{"compound": "AgMgBr3", "space_group": "R-3", "method": "PET-MAD-S 1.6 (machine-learned potential)", "volume [Å³/atom]": 27.5}
{"compound": "monoclinic As2Se3", "space_group": "P21/c", "system": "-2% uniaxial strain along [001]", "method": "r2SCAN+rVV10", "volume [Å³/atom]": 26.0, "experiment": "unstrained As2Se3 (P21/c): volume 25.93 Å³/atom (diffraction)"}
{"compound": "CdCu2GeSe2Te2", "space_group": "C2", "method": "DFT (PBEsol)", "lattice constant a [Å]": 12.80, "lattice constant b [Å]": 5.935, "lattice constant c [Å]": 5.928, "density [g/cm³]": 5.981, "mean distance to the nearest neighbour [Å]": 2.463, "β of the conventional cell [°]": 116.6}
{"compound": "Ni3S", "space_group": "Cmcm", "system": "on the lattice of Pd3S", "method": "MACE-MPA-0 (machine-learned potential)", "lowest optical phonon at the zone centre (negative if imaginary) [cm⁻¹]": -59.67}
{"compound": "Ba2Cd6BiSb", "space_group": "Amm2", "system": "on the lattice of Ba2In6BiSb", "method": "PET-OMat-S (machine-learned potential)", "remark": "without LO-TO splitting", "highest zone-center phonon frequency [cm-1]": 104}
{"compound": "NiHfSi4", "space_group": "R-3m", "method": "DFT (PBEsol)", "formation energy [eV/atom]": -0.43}
{"compound": "WV2", "space_group": "P-3m1", "method": "DFT (r2SCAN)", "density of states within about 0.2 eV of the Fermi level [states/eV per atom]": 1.200, "mean Fermi velocity [10⁵ m/s]": 3.360, "Drude plasma energy (mean over directions) [eV]": 6.242, "Drude plasma energy (in the basal plane) [eV]": 6.343, "Drude plasma energy (along c) [eV]": 6.037, "resistivity times mean free path, ρλ (mean over directions) [10⁻¹⁶ Ω m²]": 5.751}
{"compound": "Co2RuFeZr2Sc2", "space_group": "I4mm", "method": "DFT (r2SCAN)", "density of states within about 0.4 eV of the Fermi level [states/eV per atom]": 0.434, "highest zone-centre vibration of the computed cell [cm⁻¹]": 307.9, "energy of mixing from ScZrRuCo and ScZrFeCo in the P4mm structure [meV/atom]": 6.560}
{"compound": "Ti2Sn3S4Se6", "space_group": "P3m1", "method": "hybrid DFT (HSE06)", "theoretical smallest direct gap [eV]": 0.455}
{"compound": "SnInZn", "space_group": "P4/nmm", "system": "in the ZnInGa lattice", "method": "PET-OMAD-S (machine-learned potential)", "lowest optical phonon at the zone centre (negative if imaginary) [cm⁻¹]": -33.37}
{"compound": "Zn4MgSe5", "space_group": "I-4m2", "method": "hybrid DFT (HSE06)", "formation energy [eV/atom]": -0.98}
{"compound": "CsNCO", "space_group": "R3m", "method": "DFT (PBEsol)", "shear modulus (Hill average) [GPa]": 3.04, "Young's modulus (Hill average) [GPa]": 8.50, "elastic constant C11 [GPa]": 17.46, "elastic constant C12 [GPa]": 9.39, "elastic constant C13 [GPa]": 12.29}
{"compound": "In4GeP2S", "space_group": "I-42m", "method": "DFT (PBEsol)", "remark": "without LO-TO splitting", "highest zone-center phonon frequency [cm-1]": 311}
{"compound": "CaSn2", "space_group": "P-3m1", "method": "PET-OMat-S (machine-learned potential)", "shear modulus (Hill average) [GPa]": 15.14, "Young's modulus (Hill average) [GPa]": 40.58, "elastic constant C11 [GPa]": 75.79, "elastic constant C12 [GPa]": 36.49, "elastic constant C13 [GPa]": 35.71, "elastic constant C33 [GPa]": 39.84}
{"compound": "GaInSSe2", "space_group": "R3m", "method": "HSE06+D3", "lowest optical phonon at the zone centre (negative if imaginary) [cm⁻¹]": 35.31}
{"compound": "HfGe2TiO8", "space_group": "Imm2", "method": "LAK", "theoretical band gap [eV]": 2.29}